First-principles data

Within DFT-HSE06, a (0001) film of MnPt2Ni9 (about 12 Å thick ({111} on the underlying cubic axes)) is found to have a net magnetization of 1.06 Bohr magnetons per atom. F4KSm (Pnma) was studied in DFT-r2SCAN, where its net magnetization equals 0.83 Bohr magnetons per atom. The (110) surface of UAu2Al2 (Cmme) (4.3 Å film) was studied in DFT-r2SCAN (remark: not the ground state), where its net magnetization equals 0.68 Bohr magnetons per atom. AlFeMn2 (Fm-3m) was studied in vdW-DF-cx (remark: not the ground state), where its net magnetization equals 1.75 Bohr magnetons per atom. Within PBEsol+SOC, UCu2Si2 (I4/mmm) is found to have a net magnetization of 0.40 Bohr magnetons per atom. In the lab, it shows a saturation moment per atom of 0.31 μB (single crystal, 4.2 K, magnetisation). The (110) surface of ZrTa2Fe3 (P4/mmm) (8.6 Å film) was studied in DFT-r2SCAN, where its net magnetization equals 0.46 Bohr magnetons per atom. The (001) surface of CrAl8 (I4/mmm) (7.8 Å film) was studied in DFT-PBEsol, where its net magnetization equals 0.32 Bohr magnetons per atom. Within DFT (LDA), a two-dimensional (2D) nanosheet of AgCrP2S6 (silver chromium thiophosphate) (P2/c) (thickness of 2 layers) (remark: not the ground state) is found to have a net magnetization of 0.30 Bohr magnetons per atom.